wurtzite GaN (space group P63mc) (-0.8% biaxial strain in the (11-20) plane) was studied in DFT (PBEsol), where its volume equals 11.3 Å³ per atom. Measurements on unstrained GaN (P63mc) find a volume of 11.52 Å³/atom (diffraction).